- Y3TaO7 (Cmcm): DFT-PBEsol V/N 13.0 Å³ per atom [expt.: Y3TaO7 (C2221): volume = 13.17 Å³/atom (diffraction)]
- W2TiSe6 (P-6m2): r2SCAN+rVV10 formation energy from the elements -0.77 eV per atom
- Sn3In2Se6 (P-31m): DFT-PBEsol mean density of states in a window of roughly ±0.4 eV centred on E_F 0.222 states/eV per atom
- Pb3Au2Zn2P4 (P-3m1): BLYP (remark: doubtful: it includes the strain energy of another functional's geometry) formation energy from the elements 0.01 eV per atom
- Sr2LaWO6 (C2/m), +1% (001) biaxial strain: DFT-r2SCAN V/N 15.2 Å³ per atom
- V4CrS4 (I4/m): optPBE-vdW formation energy from the elements -0.92 eV per atom
- Al2Sn2O7 (C2/c): revTPSS electron effective mass 0.34 m_0
- RbYS2 (R-3m): DFT-r2SCAN a-axis length 4.066 Å, c-axis length 22.96 Å, D_calc 3.614 g/cm³, avg. NN distance r_NN 2.910 Å, shortest Y nearest-neighbour distance 2.772 Å, longest Y–X distance (X = first-shell neighbor) 2.772 Å [expt.: a = 4.044 Å (X-ray diffraction)]
- SnSe2 (R-3m), on the lattice of PtSe2: rev-vdW-DF2 mean density of states in a window of roughly ±0.2 eV centred on E_F 0.173 states/eV per atom
- La2CCl2 (P-3m1): PET-OMat-S+D3(BJ) (machine-learned potential) (remark: without LO-TO splitting) highest Γ-point phonon frequency 406 1/cm
- Ca6W2N6O (R-3), under an applied pressure of 6 GPa: DFT-HSE06 theoretical electronic band gap 2.01 eV
- Sr2Fe2OSe2F2 (I4/mmm), non-spin-polarized: DFT-PBEsol mean density of states in a window of roughly ±0.2 eV centred on E_F 1.115 states/eV per atom, energy relative to the ferromagnetically initialized state 545.2 meV per Fe atom